Calculated properties

- trigonal AlGaInN3 (space group P3m1): GW (G0W0@PBE) calculated E_g 1.68 eV
- orthorhombic AlGaInAs3 (space group Imm2): MS2 calculated E_g 0.93 eV
- hexagonal diamond silicon, -3% isotropic strain within the (10-10) plane: B3LYP (remark: doubtful: the step to a band edge, which was taken from another method's bands, may not hold here) calculated E_g 1.10 eV [measured: unstrained Si (4H, P63/mmc): optical gap 1.2 eV (single crystal)]
- B1 magnesium sulfide, uniaxially strained by +3% along [110], zero transverse strain: GW (G0W0@PBEsol) calculated E_g 3.86 eV
- rhombohedral Nb3CN (space group R3m): GGA-PBE calculated E_g 0.00 eV
- KI (space group Fm-3m): r²SCAN calculated E_g 4.58 eV [measured: band gap 6.2 eV (B1 (NaCl-type))]
- rock-salt scandium antimonide: WC calculated E_g 0.00 eV
- orthorhombic TiWN (space group Pmn21), constrained to the ZrTiN lattice: BLYP calculated E_g 0.00 eV
- rock-salt CaTe (space group Fm-3m), +2% biaxial strain in the (001) plane: GW (G0W0@PBE) calculated E_g 2.86 eV [measured: unstrained CaTe (Fm-3m): optical gap 4.1 eV]
- Ca3NSb (space group Pm-3m): PBE0 calculated E_g 1.82 eV
- cubic GaNi2Ta (space group Fm-3m): LDA calculated E_g 0.00 eV
- fluorite-type strontium chloride (space group Fm-3m): GW (G0W0@LDA) (remark: doubtful: the step to a band edge, which was taken from another method's bands, may not hold here) calculated E_g 7.71 eV [measured: band gap 7.5 eV (Cl K and L2)]
- cubic lithium molybdate (Li2MoO4) (space group Fd-3m): RPBE calculated E_g 3.95 eV
- tetragonal ZrTi2C3 (space group I4/mmm), constrained to the Ti2VC3 lattice: r²SCAN calculated E_g 0.00 eV
- hexagonal tungsten phosphide (WP) (space group P-6m2): r²SCAN calculated E_g 0.00 eV [measured: WP (B31, Pnma): band gap 0 eV (a metal, no gap)]
- NaNSiO (space group R3m): r²SCAN calculated E_g 0.20 eV
- rhombohedral CdCa (space group R-3m): LDA calculated E_g 0.00 eV
- cubic Mg3NF3 (space group Pm-3m), +2.4% isotropic strain within the (111) plane: LDA calculated E_g 3.47 eV
- rhombohedral SnPbTe2 (space group R-3m): r²SCAN calculated E_g 0.61 eV
- zinc-blende boron nitride: HSE06@PBE calculated E_g 5.87 eV [measured: band gap 6.0 eV (cubic)]
- NbFeSb (space group F-43m), at 6 GPa: HSE calculated E_g 1.23 eV [measured: NbFeSb (F-43m) at ambient pressure: band gap 0.51 eV (at an unstated temperature, from high-temperature transport measurements)]
- K2MgZnF6 (space group Fm-3m): GGA-PBEsol calculated E_g 5.52 eV
- aluminum arsenide (AlAs): LDA calculated E_g 1.37 eV [measured: band gap 2.16 eV (approximate)]
- trigonal Al2InN3 (space group P-3m1): PBE0@PBE calculated E_g 4.52 eV